DFT results

## tetragonal Hf5GaN4 (I4/m, No. 87), at 6 GPa
r2SCAN meta-GGA results
mean atomic volume: 12.8 Å^3/atom

## tetragonal TbSH (P4/nmm, No. 129)
PBEsol+U results
mean atomic volume: 15.0 Å^3/atom

## tetragonal ordered Ga0.8Al0.2N (I-4m2, No. 119)
PET-MAD-S 1.6 (machine-learned potential) results
mean atomic volume: 11.2 Å^3/atom

## monoclinic GaScAl2N4 (Cm, No. 8)
GGA-PBEsol results
mean atomic volume: 9.3 Å^3/atom

## MgZn2SeTe2 (Imm2)
r2SCAN+D3(BJ)+SOC results
mean atomic volume: 27.5 Å^3/atom

## ZrSSe (P3m1), +2% biaxial strain in the (0001) plane
DFT-LDA results
mean atomic volume: 22.9 Å^3/atom

## orthorhombic BaAg3Pb (Fmm2, No. 42)
GGA-PBEsol results
mean atomic volume: 26.0 Å^3/atom

## rhombohedral NiSnF6 (R-3, No. 148), -2% uniaxial strain along [0001]
r2SCAN-L results
mean atomic volume: 12.8 Å^3/atom
experiment: unstrained NiSnF6 (R-3): volume = 13.18 Å³/atom (diffraction)

## monoclinic ordered In0.5Al0.5Se (C2/c, No. 15)
GGA-PBEsol results
mean atomic volume: 25.0 Å^3/atom

## orthorhombic GaAlB2N4 (Amm2, No. 38), -2.25% biaxial strain in the (001) plane
HSE06 hybrid DFT results
mean atomic volume: 7.9 Å^3/atom

## monoclinic Sc2TiIr3 (P2/m, No. 10)
SG4 results
mean atomic volume: 15.7 Å^3/atom

## tetragonal MgSnP2 (I-42d, No. 122)
vdW-DF-cx results
mean atomic volume: 25.6 Å^3/atom

## tetragonal MgCd2STe2 (I-4m2, No. 119)
GGA-PBEsol results
mean atomic volume: 30.5 Å^3/atom

## rhombohedral InGaAl2N4 (R-3m, No. 166), +2% biaxial strain in the (0001) plane
PET-OMat-S (machine-learned potential) results
mean atomic volume: 10.2 Å^3/atom

## tetragonal ordered In0.6Ga0.4As (I-4m2, No. 119)
r2SCAN meta-GGA results
mean atomic volume: 26.1 Å^3/atom

## LiInSeTe (R3m)
GGA-PBEsol results
mean atomic volume: 28.8 Å^3/atom